Calculated properties

MgGa2O4 [Cmcm], on the lattice of MgAl2O4 | r2SCAN meta-GGA (remark: without LO-TO splitting) | highest optical phonon frequency at Γ: 809 cm-1; vs experiment: unstrained MgGa2O4 (alloy, Fd-3m): highest zone-centre phonon = 744 cm⁻¹ (Raman)
FeCu4S4 [I-42m, tetragonal], under 3 GPa pressure | r2SCAN meta-GGA (remark: without LO-TO splitting) | highest optical phonon frequency at Γ: 390 cm-1
Al4NPAs2 [Pm, monoclinic], in the Ga4NPAs2 lattice | r2SCAN meta-GGA (remark: without LO-TO splitting) | highest optical phonon frequency at Γ: 612 cm-1
SnSiC [Imm2, orthorhombic] | HSE06 hybrid DFT (remark: without LO-TO splitting) | highest optical phonon frequency at Γ: 633 cm-1
Ti2VSi3 [Amm2, orthorhombic] | GGA-PBEsol (remark: without LO-TO splitting) | highest optical phonon frequency at Γ: 411 cm-1
CaAlF6 [Fm-3m] | HSE06 hybrid DFT (remark: without LO-TO splitting) | highest optical phonon frequency at Γ: 586 cm-1
Ca2AuBi [Fm-3m, cubic] | GGA-PBEsol (remark: without LO-TO splitting) | highest optical phonon frequency at Γ: 175 cm-1
Cs2Li4Br5Cl [I-42m, tetragonal], +1.2% [100]/[001] shear strain | GGA-PBEsol (remark: without LO-TO splitting) | highest optical phonon frequency at Γ: 377 cm-1